Calculated properties

hexagonal lutetium oxide (Lu2O3) [P6/mmm, No. 191] by revPBE -> volume 19 Å³ per atom; vs experimental value: Lu2O3 (I213): volume = 14.02 Å³/atom (diffraction)
orthorhombic chromium iron vanadium silicide (Cr2Fe2V2Si5) [Ibam, No. 72] by PBE -> volume 12 Å³ per atom
orthorhombic B4NPAs2 [Pmm2, No. 25], under 3 GPa by LDA -> volume 13 Å³ per atom
monoclinic Nb3AsP2 [Cm, No. 8], Cm atomic arrangement with 42% mixed pairs by PBE -> volume 17 Å³ per atom
cubic ordered Mg0.5Zn0.5Ga2O4 [F-43m, No. 216], (110) plane strained biaxially by -1.2% by SevenNet-l3i5 (machine-learned potential) -> volume 11 Å³ per atom
tetragonal strontium titanium niobium oxide (Sr2TiNbO6) [P4/mmm, No. 123] by PBE -> volume 13 Å³ per atom
tetragonal copper mercury hafnium sulfide (Cu2HgHfS4) [I-42m, No. 121] by PBEsol -> volume 21 Å³ per atom
cubic ordered Zn0.5Cd0.5Fe2O4 [F-43m, No. 216] by MACE-MPA-0 (machine-learned potential) (remark: not the ground state) -> volume 12 Å³ per atom
Pd2RuNiGe2 [P-6m2] by SevenNet-l3i5 (machine-learned potential) -> volume 14 Å³ per atom
trigonal Nb2CN [P3m1, No. 156], (0001) plane strained biaxially by -1.5% by PBEsol -> volume 13 Å³ per atom
rhombohedral ordered ScIn0.5Ga0.5Se3 [R3, No. 146], (0001) plane strained biaxially by +2% by r2SCAN -> volume 25 Å³ per atom
monoclinic Li4CdGeO4 [C2/m, No. 12] by PBEsol -> volume 11 Å³ per atom
monoclinic LiLaZrTiO6 [P2/m, No. 10] by PBE+U -> volume 13 Å³ per atom
monoclinic AgPO2H2 [C2/m, No. 12] by PBE+D4 -> volume 13 Å³ per atom
trigonal GaBP2 [P3m1, No. 156], (0001) plane strained biaxially by +1.6% by PET-OMat-S (machine-learned potential) -> volume 16 Å³ per atom
MgCo3O4 [P3m1] by PBEsol (remark: not the ground state) -> volume 11 Å³ per atom
YCo3B2 [P6/mmm] by PET-OMat-S (machine-learned potential) -> volume 11 Å³ per atom; vs experimental value: volume = 11.18 Å³/atom (diffraction)
BaSrZrTiO6 [Pmmm] by WC -> volume 13 Å³ per atom
Zn2AsI [R3m], +1% biaxial strain in the (0001) plane by WC -> volume 27 Å³ per atom
monoclinic ordered Al0.25Ga0.75P0.75As0.25 [Cm, No. 8] by PBEsol -> volume 21 Å³ per atom
monoclinic hafnium tin oxide (HfSn3O8) [P2/m, No. 10], (001) plane strained biaxially by -1.2% by PBEsol -> volume 12 Å³ per atom
β-V2N by PBEsol -> volume 10 Å³ per atom
V2Bi2Ga2O9 [Pbam] by PBE+U -> volume 14 Å³ per atom
wurtzite CdTe by LDA -> volume 34 Å³ per atom; vs experimental value: CdTe (F-43m): volume = 34.01 Å³/atom (diffraction)
orthorhombic BaPbO3, (001) plane strained biaxially by +1.6% by PET-OMat-S (machine-learned potential) -> volume 17 Å³ per atom; vs experimental value: unstrained BaPbO3 (Imma): volume = 15.44 Å³/atom (diffraction)
orthorhombic SiO2 [Imma, No. 74], (100) plane strained biaxially by +1.6% by r2SCAN -> volume 19 Å³ per atom; vs experimental value: unstrained SiO2 (P3221): volume = 12.56 Å³/atom (298 K, diffraction)
rhombohedral Bi2Te2S [R-3m, No. 166], (0001) plane strained biaxially by +0.8% by PBE+D3(BJ) -> volume 31 Å³ per atom; vs experimental value: unstrained Bi2Te2S (R-3m): volume = 32.48 Å³/atom (diffraction)
SnSi5C4Ge2 [Cm], +2.25% biaxial strain in the (010) plane by r2SCAN -> volume 15 Å³ per atom
orthorhombic Au-Cu-In-Sn compound Au2Cu2In3Sn [Pmm2, No. 25], (010) plane strained biaxially by -1% by r2SCAN -> volume 20 Å³ per atom
hexagonal ordered TiCoGe0.5Si0.5 [P-6, No. 174], uniaxial [0001] strain of +1.5% by PBEsol -> volume 13 Å³ per atom
Ti3VCN3 [Amm2] by SCAN -> volume 9 Å³ per atom
MoO3 [Cmcm] by rVV10 -> volume 13 Å³ per atom; vs experimental value: MoO3 (Pnma): volume = 12.69 Å³/atom (diffraction)